{"compound": "δ-tungsten carbide", "system": "-1.5% [11-20] uniaxial strain", "method": "SOGGA", "mean atomic volume [Å^3/atom]": 10.2, "experimental value": "unstrained WC (P-6m2): volume 10.32 Å³/atom (diffraction)"}
{"compound": "monoclinic scandium tantalum cobalt silicide (ScTaCoSi2)", "space_group": "No. 12", "system": "pressurized to 2 GPa", "method": "r2SCAN meta-GGA", "mean atomic volume [Å^3/atom]": 14.5}
{"compound": "La2ScO2", "space_group": "I4/mmm", "method": "MACE-MPA-0 (machine-learned potential)", "remark": "doubtful: it relaxed to a cell whose proportions differ from the given one's by over 8%", "mean atomic volume [Å^3/atom]": 26.2}
{"compound": "tetragonal lanthanum cobalt germanide (LaCo2Ge2)", "space_group": "No. 139", "method": "HSE06 hybrid DFT", "mean atomic volume [Å^3/atom]": 16.8}
{"compound": "Ba2AuCuP2", "space_group": "P-6m2", "system": "at 6 GPa", "method": "SevenNet-l3i5 (machine-learned potential)", "mean atomic volume [Å^3/atom]": 23.2}
{"compound": "MnCr2O8", "space_group": "P-3", "system": "spins parallel", "method": "DFT-LDA", "mean atomic volume [Å^3/atom]": 12.3}
{"compound": "rhombohedral Sc4PdPt2Ga intermetallic", "space_group": "No. 166", "method": "r2SCAN+SOC", "mean atomic volume [Å^3/atom]": 18.0}
{"compound": "tetragonal manganese mononitride (MnN)", "space_group": "No. 139", "system": "ε_biax = -1% in the (001) plane", "method": "DFT (PBEsol)", "mean atomic volume [Å^3/atom]": 8.4}
{"compound": "Hg2Cd3Se3Te2", "space_group": "R3m", "method": "SevenNet-0 (machine-learned potential)", "mean atomic volume [Å^3/atom]": 32.7}
{"compound": "hexagonal Zr4LiC2Bi", "space_group": "No. 187", "method": "vdW-DF-cx", "mean atomic volume [Å^3/atom]": 18.7}
{"compound": "trigonal B6P2AsSb3", "space_group": "No. 156", "method": "DFT (PBEsol)", "mean atomic volume [Å^3/atom]": 15.0}
{"compound": "triclinic Fe4Co4SiGe3", "space_group": "No. 2", "method": "PET-OMat-S (machine-learned potential)", "mean atomic volume [Å^3/atom]": 11.7}
{"compound": "tetragonal CsNa2AsO4", "space_group": "No. 121", "method": "optB88-vdW", "mean atomic volume [Å^3/atom]": 17.1}
{"compound": "orthorhombic Ge3SeTe2", "space_group": "No. 59", "system": "+2.4% [100] uniaxial strain", "method": "DFT (PBEsol)", "mean atomic volume [Å^3/atom]": 24.7}
{"compound": "rhombohedral indium gallium aluminum arsenide (InGa4Al2As7)", "space_group": "No. 160", "method": "DFT (PBEsol)", "mean atomic volume [Å^3/atom]": 23.5}
{"compound": "tetragonal yttrium cobalt nickel silicide (Y2CoNi4Si3)", "space_group": "No. 115", "system": "pressurized to 6 GPa", "method": "PET-OMat-S (machine-learned potential)", "mean atomic volume [Å^3/atom]": 14.2}
{"compound": "zinc-blende BeS", "space_group": "F-43m", "system": "+2% biaxial strain in the (001) plane", "method": "SevenNet-l3i5 (machine-learned potential)", "mean atomic volume [Å^3/atom]": 14.8}
{"compound": "monoclinic strontium calcium cobalt sulfide (Sr2CaCoS6)", "space_group": "No. 14", "method": "r2SCAN+rVV10", "mean atomic volume [Å^3/atom]": 21.8}
{"compound": "rhombohedral silver indium fluoride (AgIn2F7)", "space_group": "No. 166", "method": "r2SCAN meta-GGA", "mean atomic volume [Å^3/atom]": 13.3}
{"compound": "hexagonal Zr3In intermetallic", "space_group": "No. 194", "method": "MS1", "mean atomic volume [Å^3/atom]": 22.3, "experimental value": "Zr3In (Pm-3m): volume 22.18 Å³/atom (diffraction)"}
{"compound": "CoNiZnO4", "space_group": "Imma", "system": "at 10 GPa", "method": "PET-OMat-S (machine-learned potential)", "mean atomic volume [Å^3/atom]": 9.5}
{"compound": "triclinic lutetium scandium copper oxide (Lu2ScCuO6)", "space_group": "No. 2", "method": "DFT (PBEsol)", "mean atomic volume [Å^3/atom]": 11.7}
{"compound": "monoclinic indium zirconium tin nitride (InZr4SnN4)", "space_group": "No. 8", "method": "PET-OMAD-S (machine-learned potential)", "mean atomic volume [Å^3/atom]": 15.8}
{"compound": "monoclinic Ca4MgCdP2As2", "space_group": "No. 8", "system": "ε_biax = -0.5% in the (001) plane", "method": "r2SCAN meta-GGA", "mean atomic volume [Å^3/atom]": 24.5}